Simulation summary

Measurements on unstrained CdP2 (P43212) find a refractive index of 3.422 (single crystal, at 632.8 nm, in the basal plane, 293 K). Measurements on unstrained CdP2 (tetragonal) find an electronic permittivity of 7.7 (single crystal, along c, 300 K, infrared reflectivity oscillator fit). With HLE16, we obtain for CdP2 (Pna21) (-0.5% uniaxial strain along [010]) a mean electronic relative permittivity of 7.157 and a long-wavelength refractive index (mean over directions) of 2.675. Calculations on ZnC₄H₄O₄ (C2) with r2SCAN+D3(BJ)-ATM yield a mean electronic relative permittivity of 2.450 and a long-wavelength refractive index (mean over directions) of 1.565. Calculations on O₃RbTa (Pm3̄m) (on the lattice of KTaO3) with LDA yield a mean electronic relative permittivity of 5.696, a long-wavelength refractive index (mean over directions) of 2.387 and a birefringence (extraordinary less ordinary index) of 0.000. With HLE16, we obtain for AuAsO4 (I-4) a mean electronic relative permittivity of 5.085, a long-wavelength refractive index (mean over directions) of 2.255 and a birefringence (extraordinary less ordinary index) of -0.699. With r2SCAN+D4, we obtain for AlAs₂Ga₂InP₂ (P2) a mean electronic relative permittivity of 9.785 and a long-wavelength refractive index (mean over directions) of 3.128. With r2SCAN+D3(BJ)-ATM, we obtain for LuO₃Y (Pnma) (+3% biaxial strain in the (001) plane) a mean electronic relative permittivity of 4.121 and a long-wavelength refractive index (mean over directions) of 2.030. With HLE16, we obtain for MgPb₃SeTe₃ (Amm2) a mean electronic relative permittivity of 11.86 and a long-wavelength refractive index (mean over directions) of 3.444. Calculations on AgAlC₄N₂P₂ (Cmm2) with AM05 yield a mean electronic relative permittivity of 2.774 and a long-wavelength refractive index (mean over directions) of 1.665. Experiment gives SrO (Fm-3m) an electronic permittivity of 3.31 (square of refractive index, labelled sodium D line) and a refractive index of 1.87 (average index). Calculations on zinc-blende SrO (F-43m) with GGA-PBEsol yield a mean electronic relative permittivity of 3.436, a long-wavelength refractive index (mean over directions) of 1.854 and a birefringence (extraordinary less ordinary index) of 0.000. Calculations on BaBiMg₂Sb (P3m1) with GGA-PBEsol (remark: doubtful) yield a mean electronic relative permittivity of 11.90 and a long-wavelength refractive index (mean over directions) of 3.449. Calculations on NaAlTe2 (P-4m2) with GGA-PBEsol (remark: doubtful) yield a mean electronic relative permittivity of 5.667 and a long-wavelength refractive index (mean over directions) of 2.381. Calculations on LiLa2TaS4O2 (P1) with r2SCAN+D3(BJ)-ATM yield a mean electronic relative permittivity of 6.117 and a long-wavelength refractive index (mean over directions) of 2.473. Experiment gives GaP0.2As0.8 (alloy, F-43m) a thermal conductivity of 0.2 W/(cm K) (polycrystal, 273 K, Te-, Se- or Si-doped, n = 2-4e18 cm-3). With GGA-PBEsol, we obtain for As₄Ga₅P (I4̄) (remark: doubtful) a mean electronic relative permittivity of 13.21, a mean lattice thermal conductivity at 300 K of 30.09 W/(m K), a lattice thermal conductivity across the c axis at 300 K of 30.25 W/(m K), a lattice thermal conductivity along the c axis at 300 K of 29.79 W/(m K), a mean lattice thermal conductivity at 300 K with a single isotope of each element of 30.52 W/(m K) and a long-wavelength refractive index (mean over directions) of 3.634. With EV93, we obtain for Cu₂GaInO₄ (C2/m) (remark: doubtful) a mean electronic relative permittivity of 5.291 and a long-wavelength refractive index (mean over directions) of 2.300. With r2SCAN+D3(BJ), we obtain for CdMg₂S₄Zn (R3m) a mean electronic relative permittivity of 6.334 and a long-wavelength refractive index (mean over directions) of 2.517. Calculations on Ba4P2O (Cmce) (+0.5% biaxial strain in the (001) plane) with GGA-PBEsol (remark: doubtful) yield a mean electronic relative permittivity of 8.452 and a long-wavelength refractive index (mean over directions) of 2.907. Calculations on MgTe₅Zn₄ (I4̄) with r2SCAN+D4 yield a mean electronic relative permittivity of 7.151, a long-wavelength refractive index (mean over directions) of 2.674 and a birefringence (extraordinary less ordinary index) of -0.001. Calculations on Cd₃S₅SeZn₃ (P3m1) (on the lattice of Mg3Zn3S5Se) with r2SCAN+D3(BJ) yield a mean electronic relative permittivity of 5.622 and a long-wavelength refractive index (mean over directions) of 2.371. With GGA-PBEsol, we obtain for CaCu₂Se₄Si (I4̄2m) (remark: doubtful) a mean electronic relative permittivity of 8.286 and a long-wavelength refractive index (mean over directions) of 2.878. Calculations on LaInSe3 (Pnma) with GGA-PBEsol (remark: doubtful) yield a mean electronic relative permittivity of 11.30 and a long-wavelength refractive index (mean over directions) of 3.361. Calculations on cubic Hf₃N₄ (I4̄3d) (-1.5% uniaxial strain along [110]) with GGA-PBEsol (remark: doubtful) yield a mean electronic relative permittivity of 11.70 and a long-wavelength refractive index (mean over directions) of 3.421. Calculations on Se₅SnZn₄ (I4̄m2) with GGA-PBEsol (remark: doubtful) yield a mean electronic relative permittivity of 8.618 and a long-wavelength refractive index (mean over directions) of 2.936. Calculations on AlIn₃P₄ (R3m) (+2.25% shear strain between [11-20] and [0001]) with GGA-PBEsol (remark: doubtful) yield a mean electronic relative permittivity of 10.35 and a long-wavelength refractive index (mean over directions) of 3.217. Calculations on AgLi4NBr2 (R-3m) (on the lattice of NaLi4NBr2) with r²SCAN (remark: doubtful) yield a mean electronic relative permittivity of 4.590 and a long-wavelength refractive index (mean over directions) of 2.143. With GGA-PBEsol, we obtain for AsBaHgRb (F4̄3m) (remark: doubtful) a mean electronic relative permittivity of 18.27 and a long-wavelength refractive index (mean over directions) of 4.274. With r2SCAN+D4, we obtain for Cs3AgAuCl2Br3 (I4mm) a mean electronic relative permittivity of 3.100 and a long-wavelength refractive index (mean over directions) of 1.761. Calculations on Al₈CaCdO₁₄ (C2) with r2SCAN+D3(BJ) yield a mean electronic relative permittivity of 2.777 and a long-wavelength refractive index (mean over directions) of 1.666. With GGA-PBEsol, we obtain for Mg₂Se₃TeZn₂ (R3m) (remark: doubtful) a mean electronic relative permittivity of 6.417 and a long-wavelength refractive index (mean over directions) of 2.533. Calculations on Cu₃ORbSe (P3m1) with GGA-PBEsol (remark: doubtful) yield a mean electronic relative permittivity of 5.621 and a long-wavelength refractive index (mean over directions) of 2.371. Calculations on Ba₂Bi₂O₂Te₃ (C2/m) with GGA-PBEsol (remark: doubtful) yield a mean electronic relative permittivity of 12.24 and a long-wavelength refractive index (mean over directions) of 3.499. With r²SCAN, we obtain for Cs2OsO2F4 (C2/m) a mean electronic relative permittivity of 2.614 and a long-wavelength refractive index (mean over directions) of 1.617. Calculations on Cd₃PbSSe₂Te (Cm) with EV93 yield a mean electronic relative permittivity of 6.955 and a long-wavelength refractive index (mean over directions) of 2.637.